First-principles data

In experiments on AlPS4 (P222), the volume is 23.99 Å³/atom (diffraction). r²SCAN+rVV10 predicts that AlPS$_4$ (P222) has an average volume per atom of 25.2 Å3/atom.